Compound	Symmetry	Case	Functional	Remark	Result	lab value
C1 N1 Ti2	R-3m	(11-20) surface plane, 4.5 Å thick layer	vdW-DF2	doubtful: it includes the strain energy of another functional's geometry	specific surface energy 3.04 J/m²	-
Al1 In1 P2	P-4m2	Ge incorporated on the Al sublattice, sublattice concentration 1/8	PBE+D3(BJ)	doubtful: it includes the strain energy of another functional's geometry	substitution energy 2.02 eV	-
calcium iodide	Pnnm	neutral H interstitial, periodic cell with 24 atoms	AM05	-	net magnetic moment of the simulation cell (spin only) 1 μB; largest local spin magnetic moment μ_spin 0.476 μB	-
Br1 Cl5 Rb2 Sn2	Cmmm	-	GGA-PBE	-	me* 0.21 m_e	-
β-brass (CuZn)	Pm-3m	(110) surface plane, 10.3 Å thick layer	PBE+D3(BJ)	-	theoretical VBM–CBM gap 0.00 eV	bulk CuZn (Pm-3m): band gap 0 eV (metallic, no gap)
Zr2CS MAX phase	P63/mmc	N substituting for C, 1 in 8	GGA-PBEsol	-	electronic density of states near the Fermi level (within about 0.4 eV) 0.237 states/eV per atom	-
N1 Ti1 W1	P3m1	neutral Ti vacancy, periodic cell with 27 atoms	r²SCAN	doubtful: the average over energy may be far from the value at the Fermi level itself, and can even change the other way	electronic density of states near the Fermi level (within about 0.4 eV) 0.380 states/eV per atom	-
Al1 Ga1 P2	P3m1	(11-20) surface plane, 7.8 Å thick layer	SCAN	-	E_vac − E_VBM 5.99 eV	-
antimony(III) telluride	-	freestanding sheet	r²SCAN	-	EA 4.29 eV	-
S4 Se4 Sn3 Ti1	C2/m	neutral S vacancy (next to 2 Sn and 1 Ti), periodic cell with 24 atoms	r²SCAN	-	electronic density of states near the Fermi level (within about 0.4 eV) 0.167 states/eV per atom	-
Ag3 Ge2 Zn3	Pmm2	-	GGA-PBE	doubtful	electronic density of states near the Fermi level (within about 0.4 eV) 0.292 states/eV per atom	-
alpha-quartz silicon dioxide	-	(10-10) surface plane, 10.0 Å thick layer	GGA-PBEsol	-	specific surface energy 1.99 J/m²	surface energy 1.03 J/m² (quartz, single crystal, (10-10) face, fracture surface energy, may include dissipation, double cantilever beam cleavage)
Ge1 N8 Si5	Pm	-	PBE+D3(BJ)	-	theoretical largest spacing between adjacent energy levels near the Fermi level 3.924 eV; theoretical energy of the lowest unoccupied state relative to the highest occupied state 3.924 eV	-
Al2 In1 Sb1 Sr1	P3m1	(11-20) surface plane, 4.5 Å thick layer	LDA	doubtful: it includes the strain energy of another functional's geometry	specific surface energy 0.62 J/m²	-
BaPbO3	Imma	neutral Li interstitial, 30-atom cell	GGA-PBEsol	-	maximum displacement of a host atom from its unrelaxed position 0.351 Å	-
ZrTiSi4	Amm2	(010) surface, 7.2 Å film	GGA-PBEsol	-	electronic density of states near the Fermi level (within about 0.2 eV) 0.654 states/eV per atom	-
LaYSc2O6	Cm	-	LDA	-	me* 1.36 m_e	-
Hf1 N4 Ti3	R-3m	C incorporated on the N sublattice (next to 3 Hf and 3 Ti), sublattice concentration 1/16	SevenNet-0 (machine-learned potential)	-	substitution energy 1.57 eV	-
Ge3 Si2 Sn1	I-4m2	-	GGA-PBEsol	-	C33 117.0 GPa; C44 55.23 GPa; Poisson's ratio (Hill) 0.232; theoretical Vickers hardness (Hv, empirical model) 6.946 GPa; polycrystalline longitudinal elastic wave velocity vl 5.349 km s⁻¹; polycrystalline shear wave velocity 3.159 km s⁻¹	-
wurtzite magnesium telluride	-	(10-10) surface plane, 7.9 Å thick layer	LDA	-	specific surface energy 0.38 J/m²	-
Mg3As2	C2/m	-	GGA-PBE	-	a 7.430 Å; length of lattice vector b 4.300 Å; unit-cell edge length c 6.763 Å; volumetric mass density 3.424 g cm⁻³; average nearest-neighbor distance 2.685 Å; mean interatomic distance between arsenic and its 7 nearest neighbouring atoms 2.778 Å	Mg3As2 (cubic, Ia-3): density 3.148 g/cm³ (298 K)
Fe1 Li1 P1	P4/nmm	(100) surface plane, 9.2 Å thick layer	GGA-PBE	doubtful	WF 4.26 eV	-
γ-InSe	R3m	sheet, 1 layer	HSE	-	EA 4.05 eV	InSe (layered, R3m): electron affinity 4.45 eV (few layers)
Bi1 Sb3 Se3 Te3	Pm	freestanding sheet, 3 monolayers	r2SCAN+D3(BJ)	doubtful	EA 4.23 eV	-